Formula; Symmetry; System; Theory; Remark; Result; measured
Mn6AuGaC2; P4/mmm; -; SevenNet-l3i5 (machine-learned potential); without LO-TO splitting; highest-frequency Γ mode without LO–TO splitting 806 cm⁻¹; -
Hf3Ti2Si3; P63/mcm; -; PET-OMAD-S (machine-learned potential); -; "C44 67.94 GPa; Poisson's ratio from the Hill-averaged bulk and shear moduli 0.257; longitudinal acoustic velocity (polycrystalline average) 5.120 km/s; transverse sound velocity v_t of the polycrystalline aggregate 2.927 km/s; Θ_D (elastic) 379.1 K"; -
ordered FeS0.5Se0.5; P4mm; -; PBE+D3(BJ); doubtful; "electronic density of states near the Fermi level (within about 0.2 eV) 0.624 states/eV per atom; average band velocity magnitude at E_F 2.757 10⁵ m/s"; -
KRbCu2O3; R-3m; -; GGA-PBE; -; lowest ω_opt(Γ) (< 0 if imaginary) -137.4 cm⁻¹; -
CuAlO2; R3m; -; MACE-MPA-0 (machine-learned potential); -; K_0 112 GPa; CuAlO2 (R-3m): bulk modulus 200 GPa (high-pressure X-ray diffraction)
BaSi6N8; Imm2; +1% biaxial strain in the (100) plane, other dimensions held; HSE06@PBE; -; computed min. direct gap 4.939 eV; -
Cu3Sn; P63/mmc; +1.5% uniaxial strain along [1-100]; GGA-PBEsol; -; atomic volume 13.9 Å³ per atom; unstrained Cu3Sn (Cmcm): volume 14.28 Å³/atom (293 K, diffraction)
Sc2InN3; P-3m1; -; HSE; -; computed band-gap energy 1.55 eV; -